Computed values

Calculations on LaZrAs$_{2}$ (R$\bar{3}$m) with rev-vdW-DF2 yield a calculated band gap of 0.0 eV.
With MS2, we obtain for α-quartz SiO$_{2}$ (at 4 GPa) a calculated band gap of 6.6 eV. As measured, SiO2 (quartz, P3121) at ambient pressure has a band gap of 9.0 eV (approximate).
Calculations on Ca$_{5}$MgSe$_{6}$ (Cm) with HSE yield a calculated band gap of 3.9 eV.
Calculations on CsRb2InBr3Cl (Pm) (-1.6% biaxial strain in the (001) plane) with r²SCAN yield a calculated band gap of 3.6 eV.
With r²SCANh, we obtain for CsHg$_{2}$GaSe$_{4}$ (I222) a calculated band gap of 2.3 eV.
With r²SCANh, we obtain for ordered Mg$_{0.375}$Zn$_{0.625}$S (P3m1) a calculated band gap of 3.6 eV.
With SG4, we obtain for Zr$_{2}$Ge$_{2}$TeSe (P4mm) a calculated band gap of 0.0 eV.
Calculations on ZnTe (P6$_{3}$mc) (at 4 GPa) with GW (G₀W₀@r²SCAN) yield a calculated band gap of 2.8 eV. When ZnTe (F-43m) at ambient pressure is measured, the band gap is 2.26 eV.
With GGA-PBEsol, we obtain for NbRu2Al (Fm-3m) (+1.5% biaxial strain in the (001) plane, other dimensions held) a calculated band gap of 0.0 eV.
Calculations on H3F2 (P1) (at 3 GPa) with DD-r²SCANH yield a calculated band gap of 14.8 eV.
Calculations on chalcopyrite CuGaSe$_{2}$ ((110) plane strained biaxially by +2.25%, remaining dimensions unchanged) with GGA-PBEsol (remark: doubtful: the gap is so narrow that the bands may be crossed or inverted) yield a calculated band gap of 0.0 eV. In the lab, unstrained CuGaSe2 (chalcopyrite, I-42d) shows a band gap of 1.68 eV.
With r²SCAN, we obtain for Ir$_{2}$CuGa (Fm$\bar{3}$m) (at the lattice parameters of Ir$_{2}$CuAl) a calculated band gap of 0.0 eV.
Calculations on ordered Ta$_{0.25}$Nb$_{0.75}$Se$_{2}$ (R$\bar{3}$m) with HSEsol yield a calculated band gap of 0.0 eV.
Calculations on Z-phase TaCrN ((100) plane strained biaxially by +0.5%) with HISS yield a calculated band gap of 0.0 eV.
With SCAN, we obtain for MgCu2GeTe3Se (Cm) a calculated band gap of 0.3 eV.
With HSE, we obtain for Mn$_{2}$InGe (P4/mmm) (remark: doubtful: it relaxed to a cell whose proportions differ from the given one's by over 8%) a calculated band gap of 0.0 eV.